Simulation summary

Calculations on Ni₂PtSi (I4̄m2, no. 119) with DFT-LDA yield a calculated band gap of 0.00 eV.
Calculations on TiNi3 (P63/mmc) with WC yield a calculated band gap of 0.00 eV.
Calculations on AlInZn₄O₇ (P6₃/mmc, no. 194) (-0.8% [11̄00] uniaxial strain) with r2SCAN meta-GGA yield an average Poisson strain of 0.268 %.
With HSE06+D3, we obtain for 3R-MoSe₂ (R3m, no. 160) ([0001] axis strained by +2%, remaining dimensions unchanged) a calculated band gap of 1.58 eV. When MoSe2 (R3m) is measured, the optical gap is 1.54 eV (nanostructure, 1 layer, photoluminescence).
Calculations on Ni₂PdPtMn₂ (P4/mmm, no. 123) (at p = 2 GPa) with DFT (PBEsol) (remark: doubtful) yield a magneto-crystalline anisotropy energy per atom (positive values indicate an easy axis) of 0.194 meV per atom and a K_MCA (> 0 for an easy axis) of 2.428 MJ/m³.
Calculations on Cd₅Mg₂STe₆ (Cm, no. 8) with PBE0-1/3 yield a calculated minimum vertical band gap of 2.916 eV.
With r2SCAN meta-GGA, we obtain for Al₃Co₂Fe₇ (C2/m, no. 12) (remark: doubtful: it includes the strain energy of another functional's geometry) a formation energy per atom of -0.21 eV/atom.
With GFN1-xTB (tight binding), we obtain for B8P6SbAs (Amm2) (-3.6% uniaxial strain along [001]) a directionally averaged hole effective mass (harmonic mean) of 0.221 m₀, an energy difference ΔE with respect to the unstrained lattice of 12.26 meV per atom and a tension-positive uniaxial stress of -8.484 GPa.
With EAM (force field), we obtain for Pd₃Pt₅ (R3̄m, no. 166) an elastic constant C44 of 57.43 GPa, a Poisson's ratio (Voigt–Reuss–Hill average) of 0.392, an aggregate compressional wave velocity VP of 4.486 km/s, an aggregate shear-wave velocity VS of 1.895 km/s and an elastic Debye temperature θD of 259.7 K.
Calculations on Ag₃La₃Si₂Ge (P6̄2m, no. 189) (fixed Gd₃Ag₃Si₂Ge cell) with DFT (PBEsol) yield an incompressibility of 123 GPa.
With r²SCAN+D3(BJ), we obtain for Si2HCl5 (P21/c) a calculated band gap of 5.26 eV.
Calculations on IrCsS₂ (R3m, no. 160) with optB88-vdW yield an elastic constant C13 of 40.78 GPa, an elastic constant C33 of 116.8 GPa, an elastic constant C44 of 32.86 GPa, a Poisson's ratio (Voigt–Reuss–Hill average) of 0.270, an aggregate compressional wave velocity VP of 4.293 km/s and an aggregate shear-wave velocity VS of 2.409 km/s.
Calculations on plattnerite (PbO₂) (ε_biax = +3% in the (001) plane) with CHGNet 0.3.0 (machine-learned potential) yield a cell volume per atom of 15.3 Å^3/atom. Measurements on unstrained PbO2 (P42/mnm) find a volume of 13.87 Å³/atom (diffraction).
With DFT (PBEsol), we obtain for AgNa₅As₂S₈ (Pm, no. 6) (-0.75% [010] uniaxial strain) (remark: doubtful) an average electron effective mass of 0.39 m₀.
Calculations on hexagonal close-packed Mg with DFT-LDA (remark: doubtful) yield a DOS within ~0.2 eV of EF of 0.370 states/eV per atom.
Calculations on ZrHf₂SeTe₅ (P3m1, no. 156) with r²SCAN+D3(BJ) yield a cell volume per atom of 29.8 Å^3/atom.
Calculations on NbBaP₂O₈ (P3̄m1, no. 164) with r2SCAN meta-GGA yield a cell volume per atom of 14.7 Å^3/atom.
With HISS, we obtain for C5H5NTe3 (P-1) a calculated minimum vertical band gap of 1.111 eV and a directionally averaged hole effective mass (harmonic mean) of 1.069 m₀.
With rev-vdW-DF2, we obtain for Bi₄S₃Te₃ (Cm, no. 8) (remark: doubtful: it relaxed to a cell whose proportions differ from the given one's by over 8%) an average electron effective mass of 0.20 m₀.
Calculations on AlPt₇ (Fm3̄m, no. 225) with HSE06 hybrid DFT yield an incompressibility of 260 GPa.
Calculations on Mo₂NbO₈ (P3̄m1, no. 164) with rev-vdW-DF2 yield a DOS within ~0.4 eV of EF of 0.285 states/eV per atom.
With r2SCAN meta-GGA, we obtain for BaSiOSe₂ (P2₁2₁2₁, no. 19) (fixed SrSiOSe₂ cell) an incompressibility of 48 GPa.
Calculations on Sc4CSeS2 (Imma) (Imma order with 46% unlike pairs) with BEEF-vdW yield a DOS within ~0.4 eV of EF of 0.350 states/eV per atom.
Calculations on B₇N₃Sb₂As₂ (P1, no. 1) with DFT (PBEsol) (remark: doubtful) yield an average electron effective mass of 0.39 m₀.